Formula; Symmetry; Case; Functional; Remark; E_vac − EF [eV]; measured
hcp Y(10-11) surface; -; film 13.6 angstroms in thickness; vdW-DF-C09; -; 2.46; Y (P63/mmc): work function = 3.1 eV (photoelectric measurement)
C40 NbSi2; P6222; (0001) surface, 10.9 Å film; r2SCAN+rVV10; -; 4.13; NbSi2 (P6222): work function = 4.19 eV (298 K)
orthorhombic NiGe; Pnma; (010) surface, 3.4 Å film; PBE; -; 4.82; -
NiSi; -; film with its surfaces parallel to the (001) planes, ~11 Å thick; PBEsol; -; 4.54; -
In(10-11) surface; R-3m; film 11.5 angstroms in thickness; RPBE; -; 3.61; In (I4/mmm): work function = 4.2 eV
rock-salt ZrC(001) surface; -; film 7.1 angstroms in thickness; PBE; -; 3.78; ZrC (Fm-3m): work function = 3.8 eV
TaSn2S5Se; -; Sn_S^× (site 3 of 3) in a sheet, periodic cell with 36 atoms; PBE; doubtful; 5.53; -
rock-salt HfN(001) surface; -; film 11.3 angstroms in thickness; r2SCAN; -; 2.22; HfN (Fm-3m): work function = 3.7 eV
Au2Al; -; (110) film, about 9 Å thick, with Zn for the outermost Al; LDA; -; 5.16; -
Pt2AgZn(110) surface; P4/mmm; film 6.1 angstroms in thickness; PBE; -; 4.91; -
NiCu2; -; film with its surfaces parallel to the (010) planes, ≈11 Å thick, Cu → Al substitution at the outermost Cu sites; WC; -; 4.51; -
ordered NbAs0.5P0.5(010) surface; Imm2; film 8.5 angstroms in thickness; r2SCAN; -; 4.62; -
ZrV2CN2(11-20) surface; P3m1; film 9.1 angstroms in thickness; PW91; -; 3.11; -
SnCuO2; P4mm; sheet, 1 layer; vdW-DF-cx; doubtful; 5.17; -
CoNiB(010) surface; Ima2; film 9.8 angstroms in thickness; PBEsol; -; 4.40; -
HfTi5N6(100) surface; C2/m; film 9.0 angstroms in thickness; r2SCAN; -; 3.04; -